Computed values

monoclinic Ta5CrC6 (C2/m)
functional: PET-OMat-S (machine-learned potential)
remark: without LO-TO splitting
top optical phonon: 688 cm-1

trigonal Pt2S2SeTe (P3m1)
functional: rVV10
remark: without LO-TO splitting
top optical phonon: 265 cm-1

cubic Cu2O (copper(I) oxide) (Pn-3m), +4.5% uniaxial strain along [110]
functional: PBE
remark: without LO-TO splitting
top optical phonon: 609 cm-1
observed: unstrained Cu2O (cuprite, Pn-3m): highest zone-centre phonon = 605 cm⁻¹ (single crystal, infrared reflectance with Kramers-Kronig transformation)

monoclinic Si2GeN4 (P2_1/m), +1% uniaxial strain along [010]
functional: PBEsol
remark: without LO-TO splitting
top optical phonon: 1004 cm-1

monoclinic Co3NiCu2 (Cm)
functional: EAM (force field)
remark: without LO-TO splitting
top optical phonon: 307 cm-1

2H-Si0.5Ge0.5, -2% uniaxial strain along [1-100]
functional: PW91
remark: without LO-TO splitting
top optical phonon: 405 cm-1
observed: Si0.5Ge0.5 (diamond-type random alloy, Fd-3m): highest zone-centre phonon = 490 cm⁻¹ (film, 300 K, Raman scattering)

La2ScFeO6 (P4/mmm)
functional: PET-OMat-S (machine-learned potential)
remark: without LO-TO splitting
top optical phonon: 692 cm-1

tetragonal ScPO4 (scandium orthophosphate) (I-4)
functional: r2SCAN
remark: without LO-TO splitting
top optical phonon: 1103 cm-1

Hg7S5Se2 (R3m)
functional: PET-OMat-S+D3(BJ) (machine-learned potential)
remark: without LO-TO splitting
top optical phonon: 278 cm-1

AgAlTe2 (R-3m), on the lattice of AuAlTe2
functional: PET-MAD-S 1.6 (machine-learned potential)
remark: without LO-TO splitting
top optical phonon: 273 cm-1

KTaO3 (Pm-3m)
functional: PET-MAD-S 1.6 (machine-learned potential)
remark: without LO-TO splitting
top optical phonon: 487 cm-1
observed: highest zone-centre phonon = 543 cm⁻¹ (powder, 300 K, infrared reflectivity)

rhombohedral PbSnSeTe (R3m), -3.6% biaxial strain in the (0001) plane, other dimensions held
functional: LDA
remark: without LO-TO splitting
top optical phonon: 138 cm-1

trigonal BaMg2P2 (P-3m1), +1.2% biaxial strain in the (10-10) plane
functional: PBE
remark: without LO-TO splitting
top optical phonon: 292 cm-1

orthorhombic ordered Ga0.5Al0.5P (Pmc2_1), +1.2% uniaxial strain along [001]
functional: PBEsol
remark: without LO-TO splitting
top optical phonon: 431 cm-1

hexagonal AlB2 (aluminum diboride) (P6/mmm)
functional: PBEsol
remark: without LO-TO splitting
top optical phonon: 991 cm-1
observed: highest zone-centre phonon = 980 cm⁻¹ (hexagonal AlB2-type, Raman scattering)

tetragonal ordered Ga0.75Al0.25 (I4/mmm), at 4 GPa
functional: PET-OMat-S (machine-learned potential)
remark: without LO-TO splitting
top optical phonon: 208 cm-1